Computed values

Formula; Symmetry; Case; Method; Volume [Å³ per atom]; experiment
MgGeSb₂; Pna2₁; -; DFT (PBEsol); 31.2; -
KBiSn₂O₆; P4/mmm; -; DFT (r2SCAN); 13.3; -
Sr₂NbTiO₆; P4/mmm; -; SevenNet-l3i5 (machine-learned potential); 13.0; -
Ga₄PAsSb₂; Pm; -2.4% uniaxial strain along [100]; SevenNet-l3i5 (machine-learned potential); 25.4; -
NaMgF3; Pm-3m; -; DFT (r2SCAN); 11.8; NaMgF3 (Pnma): volume = 11.15 Å³/atom (4 K, diffraction)
Ni4GeSi3; Pmc21; -; DFT (PBEsol); 12.1; -
anti-CdI2-type Ti₂O; -; -; GFN1-xTB (tight binding); 12.6; -
MgYLuGe₂; Cmmm; -; DFT (PBEsol); 21.1; -
rock-salt SnSe; Fm-3m; -; DFT (PBE); 27.8; volume = 27.27 Å³/atom (diffraction)
Mo₂S₃Se; P3m1; -; rev-vdW-DF2; 18.5; -
AgNO₃; R3m; -; SevenNet-l3i5 (machine-learned potential); 13.4; AgNO3 (Pbca): volume = 12.97 Å³/atom (diffraction)
CaZn₃O₄; Amm2; +2% biaxial strain in the (010) plane; DFT (r2SCAN); 13.9; -
GeBiSbTe₄; R3m; -; DFT (LDA); 30.5; -
MnPdNiGe; F4̄3m; -; DFT (PBEsol); 13.1; -
hexagonal Co2Ge; P63/mmc; -; revPBE; 11.8; -
Se; P21/c; -1% biaxial strain in the (001) plane; rev-vdW-DF2; 29.1; unstrained Se (P21/c): volume = 29.81 Å³/atom (299 K, diffraction)